Computed values

Q: What does Boltzmann equation in r²SCAN give for β-magnesium orthosilicate?
A: The ratio of coherence conductivity κc to total lattice thermal conductivity κL at room temperature (BTE with the r2SCAN functional) is 4.00 %, the max-to-min anisotropy ratio of the phonon thermal conductivity at room temperature from r²SCAN BTE calculations is 1.37, the smallest eigenvalue of the κL tensor at room temperature (r2SCAN-BTE) is 17.80 W/(m K), the ⟨Γ/ω⟩ (phonon BTE, r2SCAN, 300 K) is 0.80 % and the average lattice thermal conductivity at room temperature (r2SCAN) is 20.28 W/(m K).
As measured, Mg2SiO4 (forsterite, Pnma) has a thermal conductivity of 5.03 W/(m K) (293 K).

Q: What does Boltzmann equation in r²SCAN give for Cs5TlSc2(BO3)4 (P-1)?
A: The ratio of coherence conductivity κc to total lattice thermal conductivity κL at room temperature (BTE with the r2SCAN functional) is 40.88 %, the max-to-min anisotropy ratio of the phonon thermal conductivity at room temperature from r²SCAN BTE calculations is 1.47, the smallest eigenvalue of the κL tensor at room temperature (r2SCAN-BTE) is 0.47 W/(m K), the ⟨Γ/ω⟩ (phonon BTE, r2SCAN, 300 K) is 5.49 % and the average lattice thermal conductivity at room temperature (r2SCAN) is 0.60 W/(m K).

Task: estimate the Boltzmann equation in r²SCAN result for NbCoSn (F-43m, cubic).
Answer: ratio of coherence conductivity κc to total lattice thermal conductivity κL at room temperature (BTE with the r2SCAN functional) 0.53 %, max-to-min anisotropy ratio of the phonon thermal conductivity at room temperature from r²SCAN BTE calculations 1.00, smallest eigenvalue of the κL tensor at room temperature (r2SCAN-BTE) 22.62 W/(m K), ⟨Γ/ω⟩ (phonon BTE, r2SCAN, 300 K) 0.57 % and average lattice thermal conductivity at room temperature (r2SCAN) 22.62 W/(m K)
In experiments on it, the thermal conductivity is 10.8 W/(m K) (polycrystal, 95% dense, 295 K, less the electrons' part, laser flash).

Q: What does Boltzmann equation in r²SCAN give for K4Zn7Sn6Sb10 (R3m)?
A: The ratio of coherence conductivity κc to total lattice thermal conductivity κL at room temperature (BTE with the r2SCAN functional) is 19.00 %, the max-to-min anisotropy ratio of the phonon thermal conductivity at room temperature from r²SCAN BTE calculations is 1.00, the smallest eigenvalue of the κL tensor at room temperature (r2SCAN-BTE) is 0.93 W/(m K), the ⟨Γ/ω⟩ (phonon BTE, r2SCAN, 300 K) is 3.30 % and the average lattice thermal conductivity at room temperature (r2SCAN) is 0.93 W/(m K).

Task: estimate the Boltzmann equation in r²SCAN result for gallium(III) nitride (R3m, rhombohedral).
Answer: ratio of coherence conductivity κc to total lattice thermal conductivity κL at room temperature (BTE with the r2SCAN functional) 0.13 %, max-to-min anisotropy ratio of the phonon thermal conductivity at room temperature from r²SCAN BTE calculations 1.04, smallest eigenvalue of the κL tensor at room temperature (r2SCAN-BTE) 185.03 W/(m K), ⟨Γ/ω⟩ (phonon BTE, r2SCAN, 300 K) 0.16 % and average lattice thermal conductivity at room temperature (r2SCAN) 190.1 W/(m K)
As measured, GaN (hexagonal, P63mc) has a thermal conductivity of 210 W/(m K).

Task: estimate the Boltzmann equation in r²SCAN result for CdZnSb3As (P41).
Answer: ratio of coherence conductivity κc to total lattice thermal conductivity κL at room temperature (BTE with the r2SCAN functional) 2.22 %, max-to-min anisotropy ratio of the phonon thermal conductivity at room temperature from r²SCAN BTE calculations 1.29, smallest eigenvalue of the κL tensor at room temperature (r2SCAN-BTE) 3.30 W/(m K), ⟨Γ/ω⟩ (phonon BTE, r2SCAN, 300 K) 1.53 % and orientation-averaged phonon thermal conductivity at room temperature from r²SCAN Boltzmann transport calculations 3.93 W/(m K)

Q: What does Boltzmann equation in r²SCAN give for GaSi2PO2N4 (I-42d, tetragonal)?
A: The ratio of coherence conductivity κc to total lattice thermal conductivity κL at room temperature (BTE with the r2SCAN functional) is 0.86 %, the max-to-min anisotropy ratio of the phonon thermal conductivity at room temperature from r²SCAN BTE calculations is 1.11, the lowest directional κL at room temperature (r2SCAN) is 43.1 W/(m K), the ⟨Γ/ω⟩ (phonon BTE, r2SCAN, 300 K) is 0.40 % and the orientation-averaged phonon thermal conductivity at room temperature from r²SCAN Boltzmann transport calculations is 46.20 W/(m K).

Q: What does Boltzmann equation in r²SCAN give for Cs4Sn2Br3Cl9 (Amm2, orthorhombic)?
A: The ratio of coherence conductivity κc to total lattice thermal conductivity κL at room temperature (BTE with the r2SCAN functional) is 28.02 %, the max-to-min anisotropy ratio of the phonon thermal conductivity at room temperature from r²SCAN BTE calculations is 1.11, the ⟨Γ/ω⟩ (phonon BTE, r2SCAN, 300 K) is 7.10 % and the average lattice thermal conductivity at room temperature (r2SCAN) is 0.37 W/(m K).

Q: What does Boltzmann equation in r²SCAN give for CsBaSb (Pnma, orthorhombic)?
A: The ratio of coherence conductivity κc to total lattice thermal conductivity κL at room temperature (BTE with the r2SCAN functional) is 9.00 %, the max-to-min anisotropy ratio of the phonon thermal conductivity at room temperature from r²SCAN BTE calculations is 1.71, the smallest eigenvalue of the κL tensor at room temperature (r2SCAN-BTE) is 0.63 W/(m K), the ⟨Γ/ω⟩ (phonon BTE, r2SCAN, 300 K) is 2.10 % and the average lattice thermal conductivity at room temperature (r2SCAN) is 0.84 W/(m K).

Q: What does Boltzmann equation in r²SCAN+rVV10 give for Bi4O4I3Cl (Amm2, orthorhombic)?
A: The ratio of coherence conductivity κc to total lattice thermal conductivity κL at room temperature (BTE with the r2SCAN functional) is 11.00 %, the lattice thermal conductivity anisotropy κ_max/κ_min at room temperature (dispersion-corrected r2SCAN) is 7.8, the smallest eigenvalue of the κL tensor at room temperature (r2SCAN-BTE) is 0.37 W/(m K), the r2SCAN+vdW average phonon linewidth-to-frequency ratio at room temperature is 4.4 % and the orientation-averaged phonon thermal conductivity at room temperature from r²SCAN Boltzmann transport calculations is 1.91 W/(m K).

Q: What does Boltzmann equation in r²SCAN+rVV10 give for Cu2Mg2Hg3CdGa2Te10 (C2, monoclinic)?
A: The ratio of coherence conductivity κc to total lattice thermal conductivity κL at room temperature (BTE with the r2SCAN functional) is 10.83 %, the max-to-min anisotropy ratio of the phonon thermal conductivity at room temperature from r²SCAN BTE calculations is 1.97, the smallest eigenvalue of the κL tensor at room temperature (r2SCAN-BTE) is 0.64 W/(m K), the r2SCAN+vdW average phonon linewidth-to-frequency ratio at room temperature is 3.0 % and the orientation-averaged phonon thermal conductivity at room temperature from r²SCAN Boltzmann transport calculations is 1.03 W/(m K).

Q: What does Boltzmann equation in r²SCAN+rVV10 give for tungsten diselenide (P6_3/mmc, hexagonal) (remark: relaxed again to a volume 9% larger than its try's)?
A: The ratio of coherence conductivity κc to total lattice thermal conductivity κL at room temperature (BTE with the r2SCAN functional) is 0.08 %, the max-to-min anisotropy ratio of the phonon thermal conductivity at room temperature from r²SCAN BTE calculations is 21.54, the smallest eigenvalue of the κL tensor at room temperature (r2SCAN-BTE) is 2.67 W/(m K), the ⟨Γ/ω⟩ (phonon BTE, r2SCAN, 300 K) is 0.21 % and the direction-averaged lattice thermal conductivity κL at room temperature from dispersion-corrected r2SCAN is 39.3 W/(m K).
Measurements on it find a thermal conductivity of 2.2 W/(m K) (along c, 295 K, time-domain thermoreflectance).

Q: What does Boltzmann equation in r²SCAN+rVV10 give for Tb4FeCr3O12 (P2/m)?
A: The ratio of coherence conductivity κc to total lattice thermal conductivity κL at room temperature (BTE with the r2SCAN functional) is 4.32 % and the ⟨Γ/ω⟩ (phonon BTE, r2SCAN, 300 K) is 1.86 %.

Task: estimate the Boltzmann equation in r²SCAN+rVV10 result for Cd2Ge2As3P (C2, monoclinic).
Answer: ratio of coherence conductivity κc to total lattice thermal conductivity κL at room temperature (BTE with the r2SCAN functional) 0.87 %, lattice thermal conductivity anisotropy κ_max/κ_min at room temperature (dispersion-corrected r2SCAN) 1.1, smallest principal value of the lattice thermal conductivity tensor at room temperature from r²SCAN with van der Waals interactions 6.85 W/(m K), r2SCAN+vdW average phonon linewidth-to-frequency ratio at room temperature 1.2 % and orientation-averaged phonon thermal conductivity at room temperature from r²SCAN Boltzmann transport calculations 7.16 W/(m K)

Task: estimate the Boltzmann equation in r²SCAN result for scheelite-type sodium bismuth tungstate (I-4, tetragonal).
Answer: ratio of coherence conductivity κc to total lattice thermal conductivity κL at room temperature (BTE with the r2SCAN functional) 34.00 %, maximum-to-minimum directional phonon thermal conductivity ratio at room temperature from the r²SCAN functional 1.2, lowest directional κL at room temperature (r2SCAN) 1.13 W/(m K), mean relative phonon linewidth at room temperature (r2SCAN) 5.4 % and orientation-averaged phonon thermal conductivity at room temperature from r²SCAN Boltzmann transport calculations 1.28 W/(m K)

Task: estimate the Boltzmann equation in r²SCAN result for YAl3O6 (C2/c, monoclinic).
Answer: ratio of coherence conductivity κc to total lattice thermal conductivity κL at room temperature (BTE with the r2SCAN functional) 7.95 %, max-to-min anisotropy ratio of the phonon thermal conductivity at room temperature from r²SCAN BTE calculations 1.33, smallest eigenvalue of the κL tensor at room temperature (r2SCAN-BTE) 7.42 W/(m K), ⟨Γ/ω⟩ (phonon BTE, r2SCAN, 300 K) 1.50 %, orientation-averaged phonon thermal conductivity at room temperature from r²SCAN Boltzmann transport calculations 8.31 W/(m K) and mean phonon thermal conductivity κph at room temperature and 20 nm grain size calculated with the r2SCAN functional 3.8 W/(m K)

Task: estimate the Boltzmann equation in r²SCAN result for zinc-blende BeS (F-43m).
Answer: ratio of coherence conductivity κc to total lattice thermal conductivity κL at room temperature (BTE with the r2SCAN functional) 0.50 %, max-to-min anisotropy ratio of the phonon thermal conductivity at room temperature from r²SCAN BTE calculations 1.00, smallest eigenvalue of the κL tensor at room temperature (r2SCAN-BTE) 149.82 W/(m K), ⟨Γ/ω⟩ (phonon BTE, r2SCAN, 300 K) 0.31 % and average lattice thermal conductivity at room temperature (r2SCAN) 149.8 W/(m K)

Task: estimate the Boltzmann equation in r²SCAN result for β-lithium aluminum oxide.
Answer: ratio of coherence conductivity κc to total lattice thermal conductivity κL at room temperature (BTE with the r2SCAN functional) 1.58 %, max-to-min anisotropy ratio of the phonon thermal conductivity at room temperature from r²SCAN BTE calculations 1.10, smallest eigenvalue of the κL tensor at room temperature (r2SCAN-BTE) 24.91 W/(m K), ⟨Γ/ω⟩ (phonon BTE, r2SCAN, 300 K) 0.72 %, orientation-averaged phonon thermal conductivity at room temperature from r²SCAN Boltzmann transport calculations 26.01 W/(m K) and mean phonon thermal conductivity κph at room temperature and 20 nm grain size calculated with the r2SCAN functional 8.5 W/(m K)
In the lab, LiAlO2 (P41212) shows a thermal conductivity of 13.5 W/(m K) (300 K, experimental value quoted from Ortiz et al.).

Task: estimate the Boltzmann equation in r²SCAN result for Be2Ge2As3P (C2, monoclinic).
Answer: ratio of coherence conductivity κc to total lattice thermal conductivity κL at room temperature (BTE with the r2SCAN functional) 0.09 %, max-to-min anisotropy ratio of the phonon thermal conductivity at room temperature from r²SCAN BTE calculations 1.03, smallest eigenvalue of the κL tensor at room temperature (r2SCAN-BTE) 40.43 W/(m K), ⟨Γ/ω⟩ (phonon BTE, r2SCAN, 300 K) 0.29 % and average lattice thermal conductivity at room temperature (r2SCAN) 41.3 W/(m K)

Q: What does Boltzmann equation in r²SCAN+rVV10 give for BiInS3 (P21/m)?
A: The ratio of coherence conductivity κc to total lattice thermal conductivity κL at room temperature (BTE with the r2SCAN functional) is 14.00 %, the max-to-min anisotropy ratio of the phonon thermal conductivity at room temperature from r²SCAN BTE calculations is 2.32, the smallest eigenvalue of the κL tensor at room temperature (r2SCAN-BTE) is 1.02 W/(m K), the ⟨Γ/ω⟩ (phonon BTE, r2SCAN, 300 K) is 4.00 % and the direction-averaged lattice thermal conductivity κL at room temperature from dispersion-corrected r2SCAN is 1.7 W/(m K).

Task: estimate the Boltzmann equation in r²SCAN result for PtHfO4 (Pmn2_1, orthorhombic).
Answer: ratio of coherence conductivity κc to total lattice thermal conductivity κL at room temperature (BTE with the r2SCAN functional) 0.98 %, max-to-min anisotropy ratio of the phonon thermal conductivity at room temperature from r²SCAN BTE calculations 2.08, smallest eigenvalue of the κL tensor at room temperature (r2SCAN-BTE) 18.88 W/(m K), ⟨Γ/ω⟩ (phonon BTE, r2SCAN, 300 K) 0.91 % and orientation-averaged phonon thermal conductivity at room temperature from r²SCAN Boltzmann transport calculations 26.44 W/(m K)

Task: estimate the Boltzmann equation in r²SCAN result for Mn3GeO8 (Pm).
Answer: ratio of coherence conductivity κc to total lattice thermal conductivity κL at room temperature (BTE with the r2SCAN functional) 0.57 % and ⟨Γ/ω⟩ (phonon BTE, r2SCAN, 300 K) 0.65 %

Q: What does Boltzmann equation in r²SCAN+rVV10 give for Cd2ZnBe7Te10 (P1, triclinic)?
A: The ratio of coherence conductivity κc to total lattice thermal conductivity κL at room temperature (BTE with the r2SCAN functional) is 1.36 %, the lattice thermal conductivity anisotropy κ_max/κ_min at room temperature (dispersion-corrected r2SCAN) is 1, the smallest principal value of the lattice thermal conductivity tensor at room temperature from r²SCAN with van der Waals interactions is 8.41 W/(m K), the r2SCAN+vdW average phonon linewidth-to-frequency ratio at room temperature is 0.7 % and the orientation-averaged phonon thermal conductivity at room temperature from r²SCAN Boltzmann transport calculations is 8.57 W/(m K).

Task: estimate the Boltzmann equation in r²SCAN result for Ba2MgO3 (C2/c, monoclinic).
Answer: ratio of coherence conductivity κc to total lattice thermal conductivity κL at room temperature (BTE with the r2SCAN functional) 22.32 %, max-to-min anisotropy ratio of the phonon thermal conductivity at room temperature from r²SCAN BTE calculations 1.23, smallest eigenvalue of the κL tensor at room temperature (r2SCAN-BTE) 1.79 W/(m K), ⟨Γ/ω⟩ (phonon BTE, r2SCAN, 300 K) 3.77 % and average lattice thermal conductivity at room temperature (r2SCAN) 2.06 W/(m K)